At the r2SCAN+U level, GaF3 (I4/mcm) shows a magnetic moment of 0.0 μ_B/atom.

At the DFT-PBE level, Ca2Ni5B2 (R-3m, rhombohedral) shows a ρ_calc of 5.68 g/cm³, an energy relative to competing phases of 8 meV per atom, an E_coh of 4.80 eV atom⁻¹ and a density of states at the Fermi level of 0.51 per eV per atom.

At the r2SCAN+rVV10 level, NaBiF6 (R-3) shows a shear modulus of 11 GPa and a Young's modulus E of 28 GPa.

According to DFT (r2SCAN), fluorite EuF2 has an atomic volume of 16 Å³ per atom. Experimentally, it has a volume of 16.23 Å³/atom (diffraction).

According to r2SCAN+rVV10, RbCu2As4 (Cmce) has an atomic volume of 22 Å³ per atom.

According to DFT (r2SCAN), AgMo2O6 (P4/mmm, tetragonal) has a ρ_calc of 5.81 g/cm³, an energy relative to competing phases of 82 meV per atom, an E_coh of 5.22 eV atom⁻¹ and a density of states at the Fermi level of 0.17 per eV per atom.

At the r2SCAN+rVV10 level, RhTe6I3 (R-3c, rhombohedral) shows a ΔEf of -0.2 eV atom⁻¹.

According to r2SCAN+rVV10, H2Si2O3 (R-3, rhombohedral) has a ρ_calc of 2.09 g/cm³, an energy relative to competing phases of 35 meV per atom and an E_coh of 5.20 eV atom⁻¹. As measured, it has a density of 1.88 g/cm³ (293 K).